Calculated properties

Calculations on the Hf_Ti defect in tetragonal CuAuTi2Si4 (space group P-4m2) (1 in 8) with MACE-MPA-0 (machine-learned potential) yield a substitution energy of -0.10 eV.
With PBEsol, we obtain for wurtzite ZnSe (11-20) (4.0 Å film) a mean distance to the nearest neighbour of 2.361 Å, a distance between the film's outermost nuclei of 2.343 Å and a shortest distance between two atoms of 2.361 Å.
With PBEsol, we obtain for a (111) film of Au3Cu (about 9 Å thick, with Ni for the outermost Au) a mean distance to the nearest neighbour of 2.516 Å, a height between the outermost atoms of 6.480 Å and a distance from a replaced site to the nearest atom of the rest of the film of 2.495 Å.
With EAM (force field), we obtain for gamma′-Ni3Al (space group Pm-3m) a shear modulus (Hill average) of 71.11 GPa, a Young's modulus (Hill average) of 189.0 GPa, an energy of mixing from Ni and Al in the Fm-3m structure of -454.0 meV/atom, a Poisson's ratio (Hill average) of 0.329, a longitudinal speed of sound in a polycrystal of 6.045 km/s and a transverse speed of sound in a polycrystal of 3.050 km/s. Experiment gives it a shear modulus of 77.8 GPa (L1_2), a Young's modulus of 203.1 GPa (polycrystal, 298 K) and a Poisson's ratio of 0.305 (cubic L12, ceramic, 300 K).